| crystal | symmetry | case | method | remark | result | measured |
|---|---|---|---|---|---|---|
| CrN | I4/mmm | C substituting for N, 1 in 16 | GGA-PBEsol | - | unit cell dimension a 2.878 Å; c lattice constant 4.066 Å; average nearest-neighbor distance at the 6-coordinate dopant site 1.989 Å; per-atom volume change ΔV/V0 -0.306 % | - |
| MnPdTe2 | P-3m1 | (10-10) surface, 14.3 Å film | GGA-PBEsol | - | calculated energy gap 0.00 eV | - |
| 1T-titanium diselenide | - | ultrathin sheet, 2 layers | PBE+D3(BJ) | - | cleaving energy 0.60 J/m^2 | - |
| In3GaP2As2 | Cm | (010) surface, 6.2 Å film | GGA-PBEsol | - | calculated minimum direct band gap 0.738 eV | - |
| rhombohedral perovskite LAO | - | Sr substituting for La (Sr_La), 1 in 8 | GGA-PBEsol | - | substitution energy 3.46 eV | - |
| TlInBi2F8 | Cm | - | SevenNet-0 (machine-learned potential) | - | volume 22.6 Å³/atom | - |
| hafnia (HfO2) | - | (001) thin film, about 10 Å thick, with S for the outermost O | HSE06@PBE | - | calculated energy gap 4.02 eV | - |
| In2AlGaAs3Sb | Pmm2 | - | DFT-LDA | - | formation energy from the elements -0.23 eV/atom | - |
| gallium(II) selenide (GaSe) | - | ultrathin sheet | LAK | - | IP 6.16 eV | - |
| GeC2Si5 | Amm2 | - | optB86b-vdW | - | DOS near EF (about ±0.4 eV) 0.162 states/eV per atom | - |
| beta-MnO2 | P42/mnm | - | HSE | - | largest atomic spin magnetic moment 2.513 μ_B | ordered moment 2.34 μB (rutile, for Mn, neutron scattering) |
| tricobalt tetroxide (Co3O4) | Fd-3m | - | GGA-PBEsol | - | unit cell dimension a 7.972 Å | a = 8.09 Å (H1_1 (spinel type), diffraction) |
| sodium tetraiodoaluminate (NaAlI4) | Pnma | - | PW91 | - | calculated largest spacing between adjacent energy levels near the Fermi level 3.500 eV; calculated energy of the lowest unoccupied state relative to the highest occupied state 3.500 eV | - |
| Cs2TiBrICl4 | I4mm | - | r²SCAN | doubtful: it includes the strain energy of another functional's geometry | formation energy from the elements -1.96 eV/atom | - |
| Zn2BiNbN4 | Pm | Sn substituting for Bi, under -0.75% of biaxial strain in the (010) plane (on the ordered crystal's own axes), 1 in 4 | GGA-PBEsol | - | unit cell dimension a 5.290 Å; lattice parameter b 3.164 Å; c lattice constant 6.142 Å; average nearest-neighbor distance at the 5-coordinate dopant site 2.198 Å; per-atom volume change ΔV/V0 -1.000 % | - |
| BaSrRu2O6 | Amm2 | neutral interstitial O (O_i), 30-atom cell | r²SCAN | - | DOS near EF (about ±0.4 eV) 0.525 states/eV per atom | - |